DFT results

compound	space group	case	functional	elastic Debye temperature [K]	lab value
CaGeAs2O8	C2/m	-	PBEsol	477.6	-
SrCaCu4O6	P21/m	-	r2SCAN	308.8	-
cubic selenium(IV) oxide	Fm3̄m	-	MACE-MPA-0+D3(BJ) (machine-learned potential)	370.7	-
hexagonal ZrSe	P6₃/mmc	-	SOGGA	420.4	-
Sr4MgO5	I4/m	-	PBEsol	470.1	-
monoclinic Ag₇Cu	C2/m	-	EAM (force field)	228.2	-
MnP-type palladium monogermanide	-	-	optB88-vdW	287.4	Debye temperature = 299 K (orthorhombic MnP-type, ceramic, calorimetric, low-temperature specific heat fit below 6 K)
trigonal BeCdHgTe₃	P3m1	-	PBEsol	175.1	-
orthorhombic YTaBi₂O₈	Imm2	-	SevenNet-0 (machine-learned potential)	354.0	-
rhombohedral niobium gallium carbide	R3̄m	-	HSE12s	440.0	-
monoclinic Cu₂MnSiS₃Se	Cm	at the lattice parameters of Cu₂CdSiS₃Se	r2SCAN	335.0	-
orthorhombic CsAuHgSe₂	Cmme	-	r2SCAN	100.9	-